Computed values

crystal & symmetry & system & functional & remark & result & experiment \\
\hline
Sc$_4$SbS$_2$ & Cmcm, No. 63 & biaxially strained by -4.5% in the (001) plane & r²SCAN+SOC & - & average DOS within approximately ±0.4 eV of the Fermi level 0.522 states/eV per atom & - \\
Ta6W5Nb & Immm & - & r²SCAN+rVV10 & - & average DOS within approximately ±0.4 eV of the Fermi level 0.833 states/eV per atom & - \\
Ti$_3$VC$_2$P$_2$ & P$\bar{6}$m2, No. 187 & P$\bar{6}$m2 ordered phase, 15% dissimilar pairs & rev-vdW-DF2 & - & average DOS within approximately ±0.4 eV of the Fermi level 0.446 states/eV per atom & - \\
HfMo$_3$Se$_2$Te$_6$ & P3m1, No. 156 & ε_[0001] = -1.2%, uniaxial & r²SCAN+rVV10 & - & average DOS within approximately ±0.4 eV of the Fermi level 0.201 states/eV per atom & - \\
ε-cobalt & P4$_1$32, No. 213 & biaxially strained by -1.2% in the (001) plane & HSE06 & - & average DOS within approximately ±0.4 eV of the Fermi level 0.318 states/eV per atom; spin polarisation of the electronic states near the Fermi level -41.05 %; maximum spin magnetic moment on a single atom 2.039 Bohr magnetons & unstrained Co (phase not stated): ordered moment = 1.71 μB (for Co, spin moment, 3d plus 4s, neutron diffraction) \\
Mo$_2$TiPtSe$_8$ & P2/m, No. 10 & P = 2 GPa & vdW-DF-cx & - & average DOS within approximately ±0.4 eV of the Fermi level 0.649 states/eV per atom & - \\
NbSn2 & Fddd & +0.8% biaxial strain in the (001) plane & PBEsol & - & average DOS within approximately ±0.4 eV of the Fermi level 0.530 states/eV per atom; strain energy E$_s$ 1.732 meV atom⁻¹; half-trace of the in-plane stress tensor (compression negative) 1.675 GPa & - \\
TaW$_3$Mo$_4$Ru$_4$Pt$_4$ & Immm, No. 71 & - & HSE06 & - & average DOS within approximately ±0.4 eV of the Fermi level 0.461 states/eV per atom & - \\
PtTi & R-3m & - & HISS & - & average DOS within approximately ±0.4 eV of the Fermi level 0.876 states/eV per atom & - \\
Ta$_2$Sn$_2$S$_6$TeSe & Cm, No. 8 & - & HSE06 & - & average DOS within approximately ±0.4 eV of the Fermi level 0.235 states/eV per atom & - \\
Y$_3$Cu$_3$AlIn$_2$ & Amm2, No. 38 & Amm2 ordered phase, 33% dissimilar pairs & PBEsol & - & average DOS within approximately ±0.4 eV of the Fermi level 0.532 states/eV per atom; energy relative to the Amm2 ordering with 67% unlike pairs 2.915 meV atom⁻¹ & - \\
TiCo$_6$Ge$_6$ & P6/mmm, No. 191 & -2.25% axial strain along [0001] at fixed cross-section & OFR2 & - & average DOS within approximately ±0.4 eV of the Fermi level 0.660 states/eV per atom & - \\
TaW$_3$Se$_8$ & Imm2, No. 44 & ε_[100] = +1.5%, uniaxial & r²SCAN+rVV10 & - & average DOS within approximately ±0.4 eV of the Fermi level 0.251 states/eV per atom & - \\
CoPd$_2$Ni$_9$ & I4/mmm, No. 139 & I4/mmm ordered phase, 56% dissimilar pairs & BEEF-vdW & - & average DOS within approximately ±0.4 eV of the Fermi level 1.403 states/eV per atom; spin polarisation of the electronic states near the Fermi level -69.81 %; maximum spin magnetic moment on a single atom 1.828 Bohr magnetons & - \\
C$_3$Te$_2$ & Cmce, No. 64 & P = 4 GPa & optPBE-vdW & - & average DOS within approximately ±0.4 eV of the Fermi level 0.434 states/eV per atom & - \\
Ta4Cr3C7 & R3 & spins up-up-down & LDA & doubtful & average DOS within approximately ±0.4 eV of the Fermi level 0.450 states/eV per atom; maximum spin magnetic moment on a single atom 0.001 Bohr magnetons; magnetic energy difference ΔE vs. the FM-start calculation 0.030 meV per Cr atom & - \\
NiGaF$_6$ & R$\bar{3}$, No. 148 & FM ordering & OFR2 & - & average DOS within approximately ±0.4 eV of the Fermi level 0.327 states/eV per atom; spin polarisation of the electronic states near the Fermi level 95.31 %; maximum spin magnetic moment on a single atom 0.856 Bohr magnetons & - \\
Zr$_7$C$_3$N$_4$ & R$\bar{3}$m, No. 166 & - & PBEsol & - & average DOS within approximately ±0.4 eV of the Fermi level 0.268 states/eV per atom & - \\
Ta$_3$PdSi$_3$ & C2/m, No. 12 & with the lattice vectors of Zr$_3$PdSi$_3$ & PBEsol & doubtful: the average over energy may be far from the value at the Fermi level itself, and can even change the other way & average DOS within approximately ±0.4 eV of the Fermi level 0.496 states/eV per atom & - \\
Ba3CoNb2O9 & P-3m1 & +6.75% shear strain between [0001] and [11-20] & GAM & - & average DOS within approximately ±0.4 eV of the Fermi level 0.223 states/eV per atom; spin polarisation of the electronic states near the Fermi level -99.93 %; maximum spin magnetic moment on a single atom 2.614 Bohr magnetons & unstrained Ba3CoNb2O9 (P-3m1): ordered moment = 1.02 μB (for Co, 0.244 K, neutron powder diffraction) \\
RbRaF6 & P-3 & - & mTASK & doubtful: the cells may differ in a second way, such as a distortion that only some of them made, so their differences needn't come from the stated change & average DOS within approximately ±0.4 eV of the Fermi level 0.929 states/eV per atom & - \\
Pt$_5$SSe$_8$Te & P3m1, No. 156 & (0001) in-plane biaxial strain of +2.25%, no out-of-plane cell relaxation & vdW-DF2 & - & average DOS within approximately ±0.4 eV of the Fermi level 0.281 states/eV per atom & - \\
Ti$_2$FeAuCo$_2$Al$_2$ & P$\bar{4}$m2, No. 115 & - & r2SCAN & - & average DOS within approximately ±0.4 eV of the Fermi level 0.353 states/eV per atom; maximum spin magnetic moment on a single atom 1.503 Bohr magnetons & - \\
Fe$_{13}$Ge$_3$ & Pm$\bar{3}$m, No. 221 & biaxially strained by -0.75% in the (001) plane & r2SCAN & - & average DOS within approximately ±0.4 eV of the Fermi level 0.634 states/eV per atom; spin polarisation of the electronic states near the Fermi level -44.47 %; maximum spin magnetic moment on a single atom 2.885 Bohr magnetons & - \\
TaNb2MoC4 & P-1 & P-1 order & HSE06 & doubtful: the cells may differ in a second way, such as a distortion that only some of them made, so their differences needn't come from the stated change & average DOS within approximately ±0.4 eV of the Fermi level 0.227 states/eV per atom & - \\
NbS2 & P-6m2 & +4.5% shear strain between [11-20] and [1-100] & rev-vdW-DF2 & - & average DOS within approximately ±0.4 eV of the Fermi level 0.702 states/eV per atom; strain energy E$_s$ 6.976 meV atom⁻¹; shear stress component 2.623 GPa & - \\
Co4CuSe8 & F-43m & -1% biaxial strain in the (111) plane & LDA & - & average DOS within approximately ±0.4 eV of the Fermi level 0.624 states/eV per atom & - \\
Y$_3$Sc$_2$SiTe$_5$ & C2/m, No. 12 & biaxially strained by +1.6% in the (010) plane & LDA & - & average DOS within approximately ±0.4 eV of the Fermi level 0.333 states/eV per atom & - \\
WCo4NiSi9 & R3m & - & r2SCAN & - & average DOS within approximately ±0.4 eV of the Fermi level 0.304 states/eV per atom & - \\
ReNiSn & P$\bar{4}$3m, No. 215 & P = 15 GPa & MS0 & - & average DOS within approximately ±0.4 eV of the Fermi level 0.812 states/eV per atom; spin polarisation of the electronic states near the Fermi level 4.22 %; maximum spin magnetic moment on a single atom 0.316 Bohr magnetons & - \\
manganese silicon telluride & P$\bar{3}$1c, No. 163 & - & LDA & not the ground state & average DOS within approximately ±0.4 eV of the Fermi level 0.612 states/eV per atom; spin polarisation of the electronic states near the Fermi level -16.96 %; maximum spin magnetic moment on a single atom 4.083 Bohr magnetons & ordered moment = 4.2 μB (single crystal, for Mn, 4 K, single-crystal neutron diffraction) \\
Fe$_5$CoZn$_2$ & Pbam, No. 55 & - & LAK & - & average DOS within approximately ±0.4 eV of the Fermi level 0.517 states/eV per atom; spin polarisation of the electronic states near the Fermi level -53.72 %; maximum spin magnetic moment on a single atom 2.817 Bohr magnetons & - \\